First-principles data

BiCdO2Cl (#11), at the r2SCAN+rVV10 geometry
functional: HSE06
theoretical minimum vertical gap between the valence and conduction bands: 4.29 eV

Cr5B3 (chromium boride) (#140)
functional: rVV10
formation energy: -0.38 eV atom⁻¹
expt.: formation enthalpy = -248.9 kJ/mol (tetragonal, 298 K)

Fe2As (P4/nmm)
functional: HSE06
net magnetic moment μ: 2.24 Bohr magnetons per atom

carobbiite (KF)
functional: PBEsol
lattice parameter a: 5.307 Å
expt.: a = 5.34 Å (298 K, x-ray diffraction)

Na2Ti3O7 (sodium titanium oxide) (#11)
functional: PBE0
remark: the highest polar mode's
TO(Γ) frequency: 936 cm-1

orthorhombic YFeO3
functional: r²SCAN
theoretical minimum vertical gap between the valence and conduction bands: 1.66 eV
expt.: band gap = 2.58 eV

YB6 (yttrium boride) (#221)
functional: SCAN
formation energy: -0.44 eV atom⁻¹

V2AlC MAX phase (P63/mmc)
functional: MS2
formation energy: -0.53 eV atom⁻¹
expt.: formation enthalpy = -188 kJ/mol, or -0.488 eV per atom (give or take 0.037, at 298 K, from a reaction's equilibrium temperature)

LiBH4 (Pnma)
functional: B3LYP
theoretical minimum vertical gap between the valence and conduction bands: 8.77 eV

TbPO4 (#141)
functional: HSE06+D3
lattice parameter a: 6.877 Å
lattice constant c: 6.014 Å
expt.: a = 6.941, c = 6.07 Å (zircon)

Ag2Nb(S2)(P2S6) (#62)
functional: HSE06+D3
average volume per atom: 20.1 Å3/atom
expt.: volume = 20.92 Å³/atom (diffraction)

Ge, based on the r2SCAN crystal structure
functional: DD-r²SCANH with spin-orbit coupling
theoretical minimum vertical gap between the valence and conduction bands: 0.52 eV

YbPO4 (#141)
functional: r²SCAN+rVV10
remark: without LO-TO splitting
highest-frequency Γ mode without LO–TO splitting: 1068 cm-1
expt.: highest zone-centre phonon = 1065 cm⁻¹ (295 K, micro-Raman)

orthorhombic SmAlO3
functional: r²SCAN0
bulk elastic modulus: 210 GPa
expt.: bulk modulus = 198 GPa (perovskite, isotropic aggregate)

ZnTe (F-43m)
functional: r²SCAN
lattice parameter a: 6.118 Å
expt.: a = 6.13 Å (zincblende, 300 K)

CaZn2N2 (calcium zinc nitride) (#164)
functional: PBE0
theoretical band gap: 2.52 eV
expt.: band gap = 1.9 eV (crystalline CaZn2N2, powder, 300 K, optical absorption)